Simulation summary

1. double perovskite Ba2ScTaO6 [Fm-3m], atoms: as cut: G0W0@r2SCAN bandgap calculated with G0W0 5.21 eV; vs expt.: band gap 4.66 eV (powder, diffuse reflectance)
2. Cu2Ga2Se3S [C2]: HSE06 computed direct gap Eg^dir 1.55 eV, computed band gap with SOC 1.51 eV, density 5.22 g/cm3, E_hull (compound itself excluded from the hull) 5 meV atom⁻¹; vs expt.: CuGaS0.5Se1.5 (alloy, I-42d): band gap 1.87 eV (experimental value quoted from Samanta), optical gap 1.67 eV (absorption)